formula & space group & system & lab value & functional & remark & result \\
\hline
ceria (CeO2) & Fm-3m & biaxial ε∥ = -2.4%, (001) plane & - & DFT-PBEsol & - & energy relative to the unstrained structure 20.04 meV per atom; half-trace of the in-plane stress tensor (compression negative) -10.22 GPa \\
rhombohedral potassium lanthanum sulfide & R-3m & ε_[1-100] = -1.5%, uniaxial & - & DFT-PBEsol & - & energy relative to the unstrained structure 1.346 meV per atom; uniaxial stress (+ tensile, − compressive) -1.011 GPa \\
orthorhombic Sr2PtAl & Amm2 & - & - & DFT-HSE06 & - & N(E) within ~0.2 eV of EF 0.509 states/eV per atom; average vF 5.188 10⁵ m/s \\
trigonal BeZn2Se3 & P3m1 & under 1 GPa pressure & BeZn2Se3 (alloy, F-43m) at ambient pressure: highest zone-centre phonon 466 cm⁻¹ (Raman backscattering) & CHGNet 0.3.0 (machine-learned potential) & without LO-TO splitting & highest Γ-point phonon frequency 544 1/cm \\
Hf3Rh6ZnGa2 & Immm & - & - & PET-MAD-S 1.6 (machine-learned potential) & - & largest normal-mode wavenumber at the simulation cell's Brillouin-zone center 202.8 1/cm \\
tetragonal Cs3Cd2Cl7 & I4/mmm & - & - & DFT-HSE06 & - & formation energy -1.72 eV per atom \\
trigonal TaWMo2S8 & P3m1 & - & - & r2SCAN+D3(BJ) & without LO-TO splitting & highest Γ-point phonon frequency 465 1/cm \\
SrFe2P2 & I4/mmm & - & - & PET-OMAD-S (machine-learned potential) & - & bulk modulus B0 90 GPa \\
cubic MgLaScCd & F-43m & ε_[100] = +2%, uniaxial & - & DFT (LDA) & - & volume 25.3 A^3/atom \\
Mg2BrI3 & Pm & - & - & DFT (LDA) & - & reciprocal of the direction-averaged inverse hole effective mass 0.620 m_0; arithmetic mean of the Voigt and Reuss shear moduli 10.66 GPa; Young's modulus E in the Hill approximation 26.90 GPa; isotropic Poisson ratio (VRH) 0.261 \\
hexagonal Nb2PbC & P63/mmc & - & - & PET-OMat-S (machine-learned potential) & - & bulk modulus B0 131 GPa \\
ferroselite (iron diselenide) & - & - & - & DFT-PBEsol & without LO-TO splitting & highest Γ-point phonon frequency 327 1/cm \\
Cs2Na2OIBr & I4mm & - & - & MACE-MPA-0 (machine-learned potential) & - & elastic stiffness coefficient c44 0.66 GPa; isotropic Poisson ratio (VRH) 0.350 \\
hexagonal Ti6InGe & P-6m2 & - & - & DFT (LDA) & - & formation energy -0.33 eV per atom \\
wurtz-kesterite copper zinc silicon sulfide & - & biaxial ε∥ = +1.2%, (100) plane & unstrained Cu2ZnSiS4 (wurtz-stannite, Pmn21): smallest direct gap 3.48 eV (single crystal, E parallel to c, extrapolated to 0 K, piezoreflectance) & DFT-HSE06 & - & calculated minimum direct band gap 2.985 eV \\
tetragonal Zr4CdGa & I422 & ε_[110] = -1%, uniaxial & - & DFT-r2SCAN & - & volume 21.4 A^3/atom \\